First-principles data

Formula	Symmetry	System	Functional	Remark	Result	measured
NaLuS2	No. 166	-	MS2	-	formation energy -2.0 eV per atom	-
KB6	No. 221	-	r2SCAN+D4	-	volume 11 Å³ per atom	-
SrHI3O9	No. 14	-	GGA-PBEsol	-	formation energy -1.0 eV per atom	-
Hg3AsS4Br	No. 186	-	GGA-PBE	-	computed band gap 1.6 eV	optical gap 2.43 eV (taken as an indirect gap, at room temperature, from a Tauc plot of absorption, on a single crystal)
LiBaB9O15	No. 167	-	vdW-DF-cx	-	volume 12 Å³ per atom	volume 11.43 Å³/atom (diffraction)
TeI4	No. 141	-	BLYP	it relaxed far from the starting structure	computed band gap 1.9 eV	-
CoGa3	No. 136	-	revTPSS	-	formation energy -0.3 eV per atom	formation enthalpy -117.6 kJ/mol (powder, 298 K, direct synthesis calorimetry)
M'-YTaO4	P2/c	on the r2SCAN structure	DD-RSH-CAM with spin-orbit coupling	-	computed band gap 6.9 eV	optical gap 5.1 eV (at an unstated temperature, from absorption and luminescence, on a powder)
YAlO3	No. 62	-	vdW-DF2	-	formation energy -3.7 eV per atom	formation enthalpy -1813.4 kJ/mol (perovskite, 298 K)
C15 LuRh2	Fd-3m	-	HSE06 hybrid DFT	-	volume 17 Å³ per atom	volume 16.58 Å³/atom (diffraction)
ZrTe3O8	No. 206	-	GGA-PBE	-	lattice constant a 11.619 Å	a = 11.308 Å (293 K, diffraction)
gray tin (Sn)	-	-	PET-MAD, harmonic, on a structure that the potential relaxed and DFT didn't	the same as without the splitting, since it has no polar mode	highest phonon at Γ with LO-TO splitting 180 cm⁻¹	zone-centre LO phonon 200 cm⁻¹ (298 K, semiconducting form)
orthoferrite YbFeO3	-	-	r2SCAN+U, corrected for spin-orbit coupling	-	formation energy -2.7 eV per atom	-
K3Cu3Th2S7	No. 63	-	PBE0	-	volume 24 Å³ per atom	K3Cu3Th2S7 (Pbcn): volume 23.32 Å³/atom (273 K, diffraction)
PtTe	R-3m	-	vdW-DF2	-	longitudinal speed of sound 2.61 km/s; transverse speed of sound 1.37 km/s; Debye temperature 146 K	-
OsGe2	C2/m	-	GGA-PBEsol	-	formation energy -0.1 eV per atom	-